We ran PET-OMat-S (machine-learned potential) on CuAu$_2$Ni (space group C2/m) (at 3 GPa) and found that its cell volume per atom is 14.5 Å³ per atom. When PbSi5Ge6 (space group P3m1) (-1% uniaxial strain along [0001]) is calculated with RPBE, the cell volume per atom is 24.6 Å³ per atom. We ran GGA-PBE on AlNbO4 (space group P-4m2) (at 2 GPa) and found that its cell volume per atom is 9.9 Å³ per atom. When Hf4WC5 (space group R-3m) (+0.5% biaxial strain in the (0001) plane) is calculated with GGA-PBEsol, the cell volume per atom is 11.8 Å³ per atom. When InB$_3$N$_4$ (space group Imm2) is calculated with DFT-LDA, the cell volume per atom is 11.0 Å³ per atom. We ran PBE+D3(BJ) on AlB3N4 (space group Imm2) (at 4 GPa) and found that its cell volume per atom is 9.4 Å³ per atom. When ZrHfCl$_8$ (space group P2) (+1.5% biaxial strain in the (001) plane) is calculated with r2SCAN+D3(BJ), the cell volume per atom is 27.7 Å³ per atom. When NbVLi$_2$O$_6$ (space group R3) is calculated with PET-MAD-S 1.6 (machine-learned potential), the cell volume per atom is 10.0 Å³ per atom. As measured, CoFe (Pm-3m) has a volume of 11.66 Å³/atom (diffraction). We ran EAM (force field) on CoFe (space group R$\bar{3}$m) and found that its cell volume per atom is 11.3 Å³ per atom. We ran DFT-LDA on CdPbO$_2$ (space group P4mm) and found that its cell volume per atom is 16.8 Å³ per atom. When PbLi$_2$GeS$_4$ (space group I$\bar{4}$) is calculated with SevenNet-0 (machine-learned potential), the cell volume per atom is 24.5 Å³ per atom. When Ge$_2$SnN$_4$ (space group Pm) is calculated with PET-OMat-S (machine-learned potential), the cell volume per atom is 14.0 Å³ per atom. When Al$_3$Y$_2$BN$_6$ (space group Cm) is calculated with PET-OMAD-S+D3(BJ) (machine-learned potential), the cell volume per atom is 11.4 Å³ per atom. Measurements on Mo5B2Si (I4/mcm) at ambient pressure find a volume of 12.46 Å³/atom (diffraction). When T2-Mo$_5$B$_2$Si (at 20 GPa) is calculated with PET-OMat-S (machine-learned potential), the cell volume per atom is 11.9 Å³ per atom. We ran DFT-LDA on B2 PtAl (space group Pm-3m) (+0.75% biaxial strain in the (001) plane) and found that its cell volume per atom is 14.0 Å³ per atom. We ran GGA-PBE on BaCaSn2O6 (space group Imm2) and found that its cell volume per atom is 13.9 Å³ per atom. Measurements on InTe (Fm-3m) at ambient pressure find a volume of 29.22 Å³/atom (diffraction). We ran PET-OMat-S (machine-learned potential) on rock-salt InTe (at 4.5 GPa) and found that its cell volume per atom is 28.5 Å³ per atom. Experiment gives ZnS (8-layer polytype, P63mc) at ambient pressure a volume of 19.71 Å³/atom (diffraction). We ran GGA-PBEsol on 8H-ZnS (space group P63mc) (at 4 GPa) and found that its cell volume per atom is 18.4 Å³ per atom. Measurements on NbKO3 (P4mm) find a volume of 12.98 Å³/atom (diffraction). When NbKO$_3$ (space group P4mm) is calculated with MACE-MPA-0 (machine-learned potential), the cell volume per atom is 13.7 Å³ per atom. We ran PBEsol+D3(BJ) on InLiO$_2$ (space group I4$_1$/amd) and found that its cell volume per atom is 10.7 Å³ per atom. We ran MACE-MPA-0 (machine-learned potential) on Ga$_2$CO (space group P$\bar{6}$m2) and found that its cell volume per atom is 12.3 Å³ per atom. We ran LAK on TiHfLaKO$_6$ (space group F$\bar{4}$3m) and found that its cell volume per atom is 13.0 Å³ per atom. When BiGa (space group R$\bar{3}$m) is calculated with MACE-MPA-0 (machine-learned potential), the cell volume per atom is 27.3 Å³ per atom. In experiments on unstrained TiO2 (P42/mnm), the volume is 10.41 Å³/atom (diffraction). We ran GFN1-xTB (tight binding) on TiO$_2$ (space group P3$_2$21) (+1.6% uniaxial strain along [1-100]) and found that its cell volume per atom is 17.1 Å³ per atom. We ran SevenNet-l3i5 (machine-learned potential) on LuCo₄P₂ (space group No. 136) and found that its cell volume per atom is 12.4 Å³ per atom. When SnPbCs$_2$I$_6$ (space group P4/m) is calculated with PET-OMat-S (machine-learned potential), the cell volume per atom is 49.7 Å³ per atom. We ran GGA-PBE on ZnMg$_5$O$_6$ (space group C2/m) (-1% biaxial strain in the (001) plane) and found that its cell volume per atom is 9.5 Å³ per atom. We ran GGA-PBEsol on YInSiMoS$_8$ (space group I$\bar{4}$m2) and found that its cell volume per atom is 23.6 Å³ per atom. We ran GGA-PBE on FeAgK$_2$F$_6$ (space group Fm$\bar{3}$m) (remark: not the ground state) and found that its cell volume per atom is 16.5 Å³ per atom. We ran r²SCAN on InGaN2 (space group P3m1) (at 2 GPa) and found that its cell volume per atom is 13.3 Å³ per atom. As measured, CdSe (P63mc) has a volume of 28.05 Å³/atom (diffraction). When wurtzite CdSe (space group P6$_3$mc) is calculated with WC, the cell volume per atom is 27.9 Å³ per atom. In experiments on unstrained GeO2 (P42/mnm), the volume is 9.26 Å³/atom (diffraction). We ran PET-OMAD-S+D3(BJ) (machine-learned potential) on GeO2 (space group Pccn) (+3% biaxial strain in the (001) plane) and found that its cell volume per atom is 16.2 Å³ per atom.